(N2H6)(C2O2N8) (P-1): theory against experiment

Volume: lab: 8.73 Å³/atom (153 K, diffraction); 8.77 Å³/atom (298 K, diffraction) | calculated: r2SCAN+D3(BJ) 8.692 Å³/atom; r2SCAN+D4 8.76 Å³/atom; HSE06+D3(BJ) 9.148 Å³/atom; rVV10 8.793 Å³/atom; PBEsol+D3 8.299 Å³/atom; vdW-DF3-opt2 8.617 Å³/atom; HSE06+D3 9.047 Å³/atom; PET-OMat-S+D3(BJ) (machine-learned potential) 9.142 Å³/atom; r2SCAN+rVV10 8.51 Å³/atom
Formation energy: lab: 425.7 kJ/mol, or 0.2206 eV/atom (formation enthalpy, oxygen bomb combustion calorimetry) | calculated: rVV10 0.047 eV/atom; PBEsol+D3 -0.335 eV/atom; r2SCAN+D3(BJ) 0.043 eV/atom; r2SCAN+rVV10 0.038 eV/atom